Crystal; Space group; Case; lab value; Functional; Remark; Result
Ta4AlC3 MAX phase; -; -; volume 12.64 Å³/atom (293 K, diffraction); vdW-DF2; -; volume 13.5 Å³ per atom
Zn2MoO4(TeO3); P2_1; structure relaxed at the r²SCAN level; -; QSGW with the vertex; -; calculated least direct gap 6.40 eV
double perovskite Ca2AlTaO6; -; -; -; RPBE; -; "lattice constant a 5.452 Å; lattice constant b 5.521 Å; lattice constant c 9.462 Å; cell angle β 125.07 degrees"
fluorite ThO2; -; -; a = 5.6 Å; SCAN; -; lattice constant a 5.596 Å
BaCuB2O5; C2; geometry optimized at the r²SCAN-D4 level; -; hybrid DFT (HSE06); on the structure from r²SCAN+D4; electronic permittivity 2.95
TlCl; Pm-3m; -; band gap 3.2 eV (cubic); RPBE; -; calculated band gap 2.59 eV
MnNi; P4/mmm; -; MnNi (CuAu type, P4/mmm): ordered moment 3.8 μB (for Mn, 0 K); r2SCAN+D3; -; "spin moment of Mn 3.76 μB; spin moment of Ni 1.01 μB"
D022 TaAl3; -; -; volume 15.75 Å³/atom (293 K, diffraction); revPBE; -; volume 16.2 Å³ per atom
wurtzite MgTe; P63mc; -; MgTe (phase not stated): cohesive energy 2.86 eV per atom (heats of formation); r2SCAN+rVV10; -; cohesive energy 3.19 eV per atom
8H hexagonal perovskite LiBa4Ta3O12; -; -; LiBa4Ta3O12 (8H): static permittivity 28 (polycrystal, 298 K); hybrid DFT (HSE06); -; static dielectric constant 39.4
cubanite (CuFe2S3); -; -; ordered moment 3.2 μB (orthorhombic cubanite, single crystal, for Fe, neutron diffraction); r2SCANh; -; spin moment of Fe 3.46 μB
BiVO2(SeO3)2; P2_1/c; -; -; r2SCAN, corrected for spin-orbit coupling; -; calculated least direct gap 2.70 eV